First-principles data

Within r2SCAN+rVV10, C6HI2N3O6 [C2, No. 5] (remark: doubtful) is found to have a CBM effective mass of 3.38 mₑ.
InAl4P4Sb [Imm2, No. 44] was studied in DFT-PBEsol, where its theoretical smallest direct gap equals 0.448 eV.
V5Ge3 [P6_3/mcm, No. 193] (uniaxial strain ∥ [1-100]: +1%) was studied in PET-OMat-S (machine-learned potential), where its volume equals 14.1 Å³/atom. Experiment gives unstrained V5Ge3 (P63/mcm) a volume of 14.23 Å³/atom (diffraction).
Zr6C2O [P4_2/mnm, No. 136] was studied in DFT-HSE06, where its ΔH_f equals -1.13 eV per atom.
Within DFT-r2SCAN, Ti6C3S2 [C2/m, No. 12] ((100) plane strained biaxially by +2%, remaining dimensions unchanged) is found to have a density of states N(E) averaged over approximately E_F ± 0.4 eV of 0.514 states/eV per atom, a strain energy of 11.34 meV per atom and an average of the two in-plane principal stresses (tension taken as positive) of 6.580 GPa.
Within DFT-r2SCAN, CuPN2 [I-42d] (-2.4% uniaxial strain along [001], other dimensions held) is found to have a CBM effective mass of 0.40 mₑ.
Within DFT-PBEsol, powellite (CaMoO4) ([110]–[001] shear strain: +2.25%) is found to have a strain energy of 0.667 meV per atom and a shearing stress (τ) of 0.742 GPa.
Within DFT-r2SCAN, TaW4Ru4 [I4/mmm] is found to have a volume of 15.4 Å³/atom.
Ga2S2Te [I4_1md, No. 109] (uniaxial strain ∥ [100]: -0.5%) was studied in DFT-PBEsol, where its volume equals 25.0 Å³/atom.
Within DFT (LDA), Au8In3Sn [R3m, No. 160] is found to have a ΔH_f of -0.02 eV per atom.
BaLaFeRuO6 [P-42c, No. 112] was studied in DFT-r2SCAN, where its density of states N(E) averaged over approximately E_F ± 0.4 eV equals 0.221 states/eV per atom, its spin polarization near the Fermi level equals -67.13 %, its max. atomic spin moment m_s equals 4.003 μB and its E − E(I-4 ordering) equals 23.84 meV per atom.
Cs4Au2AsP [Amm2] was studied in DFT-HSE06, where its unit-cell parameter a equals 6.837 Å, its b-axis length equals 11.07 Å, its lattice constant c equals 7.767 Å, its crystallographic density D_x equals 5.827 g/cc, its average nearest-neighbor distance ⟨d_NN⟩ equals 3.054 Å and its minimum first-shell distance around As equals 2.512 Å.
FeCuSi [P63/mmc] was studied in mBEEF (remark: not the ground state), where its net spin moment equals 0.59 μB per atom.
CdSiN2 [I-42d, No. 122] ((001)-plane biaxial strain: +1.2%) was studied in DFT-r2SCAN, where its volume equals 11.9 Å³/atom.
CaCuAs [P-62m] was studied in PET-MAD-S 1.6 (machine-learned potential), where its G_VRH equals 40.37 GPa, its E_Hill equals 100.2 GPa, its ΔE relative to P63/mmc equals 113.8 meV per atom, its ν_H equals 0.241, its longitudinal wave speed c_L in a polycrystal equals 4.755 km s⁻¹ and its transverse sound velocity v_t of the polycrystalline aggregate equals 2.778 km s⁻¹.
Ga2Se3S2 [Cm, No. 8] was studied in r2SCAN+D3(BJ), where its CBM effective mass equals 0.25 mₑ.